Simulation summary

ordered Hf0.6Ti0.4Se1.8Te0.2 (space group P3m1) was studied in r2SCAN+rVV10, where its volume equals 24.6 Å³/atom.

In (indium) (space group Pa-3) was studied in WC, where its volume equals 26.5 Å³/atom. Measurements on In (I4/mmm) find a volume of 26.14 Å³/atom (diffraction).

Within PET-OMat-S (machine-learned potential), Ag4CuIn3 (space group P3m1) (+0.8% isotropic strain within the (11-20) plane) is found to have a volume of 19.8 Å³/atom.

MnFe3Co2Ni2 (space group Amm2) was studied in GGA-PBEsol (remark: doubtful), where its volume equals 10.6 Å³/atom.

YGeSi (space group Cmcm) was studied in HISS, where its volume equals 20.6 Å³/atom.

TaVPd4Ni2 (space group C222) was studied in GGA-PBEsol, where its volume equals 13.5 Å³/atom.

LiCdBN2 (space group I-4m2) was studied in DFT-LDA, where its volume equals 14.3 Å³/atom.

NbRhCo4 (space group F-43m) (spins parallel) was studied in MS-PBEl, where its volume equals 12.2 Å³/atom.

MgHg4S5 (space group P3m1) (-3% uniaxial strain along [1-100]) was studied in GGA-PBEsol, where its volume equals 24.7 Å³/atom.

U4ReOsAl6 (space group P-3m1) (uniaxial strain ε = +4.5% along [0001]) was studied in r²SCAN (remark: doubtful), where its volume equals 19.2 Å³/atom.

Within r²SCAN, Mo3GaC2 (space group P63/mmc) is found to have a volume of 12.4 Å³/atom.

K4CdCl6 (potassium hexachlorocadmate) (space group R-3c) (+3% isotropic strain within the (0001) plane) was studied in r²SCAN, where its volume equals 29.9 Å³/atom. In experiments on unstrained K4CdCl6 (R-3c), the volume is 27.64 Å³/atom (diffraction).

Within PET-OMat-S (machine-learned potential), Pt7Ge (space group Fm-3m) (-1% uniaxial strain along [110]) is found to have a volume of 15.6 Å³/atom.

Within PET-OMAD-S (machine-learned potential), fluorite-type AuGa2 is found to have a volume of 18.7 Å³/atom. In the lab, AuGa2 (Fm-3m) shows a volume of 18.57 Å³/atom (diffraction).

Within N12, Mg4La2PtCd (space group Amm2) is found to have a volume of 24.6 Å³/atom.

NaCl-type indium phosphide was studied in SevenNet-0 (machine-learned potential), where its volume equals 21.2 Å³/atom. Experiment gives InP (F-43m) a volume of 25.27 Å³/atom (diffraction).

Within PET-OMat-S (machine-learned potential), Mg3NbIr4 (space group P4/mmm) is found to have a volume of 15.4 Å³/atom.

Within GGA-PBEsol, GeSe2 (space group I-42d) (-0.5% biaxial strain in the (110) plane) is found to have a volume of 26.7 Å³/atom.

hexagonal diamond silicon (-3.6% isotropic strain within the (11-20) plane) was studied in Stillinger-Weber (force field), where its volume equals 19.2 Å³/atom. When unstrained Si (Fd-3m) is measured, the volume is 20.02 Å³/atom (298 K, diffraction).

Ni4V2Ge5 (space group Ibam) (+1% uniaxial strain along [100]) was studied in r²SCAN, where its volume equals 13.7 Å³/atom.

Within PET-OMat-S (machine-learned potential), RuIrO4 (space group Cmmm) is found to have a volume of 10.8 Å³/atom.

Nb5Au3 (space group P4/mmm) was studied in HSE, where its volume equals 17.4 Å³/atom.

Within r²SCAN, MnCu2Ga (space group P4/mmm) (remark: not the ground state) is found to have a volume of 13.1 Å³/atom.

Within vdW-DF-C09, ZnSnSb2 (zinc tin antimonide) (space group I-42d) (uniaxial strain ε = +3% along [100]) is found to have a volume of 32.2 Å³/atom.

TiMoCu4Ag2 (space group P-4m2) was studied in GGA-PBEsol, where its volume equals 14.2 Å³/atom.

Cd2Zn4S5Te (space group P3) (-4.5% isotropic strain within the (0001) plane) was studied in Stillinger-Weber (force field), where its volume equals 21.5 Å³/atom.

Ag2AuCu5 (space group Cmmm) was studied in EAM (force field) (remark: doubtful: it relaxed to a cell whose proportions differ from the given one's by over 8%), where its volume equals 14.1 Å³/atom.

Within SevenNet-l3i5+D3(BJ) (machine-learned potential), Cu2ZnGeS2Te2 (space group C2) is found to have a volume of 22.3 Å³/atom.

ZrTiSi (space group P4/nmm) was studied in DFT-LDA, where its volume equals 17.0 Å³/atom.

Cu2Al3 (space group I4/mmm) was studied in rev-vdW-DF2, where its volume equals 14.1 Å³/atom.

Within TPSS, Rh (space group Fm-3m) (-2% biaxial strain in the (110) plane) is found to have a volume of 13.4 Å³/atom. Experiment gives unstrained Rh (Fm-3m) a volume of 13.75 Å³/atom (diffraction).

Within GGA-PBEsol, Mn2Rh3Sb (space group P-3m1) (+1.5% isotropic strain within the (0001) plane) is found to have a volume of 14.9 Å³/atom.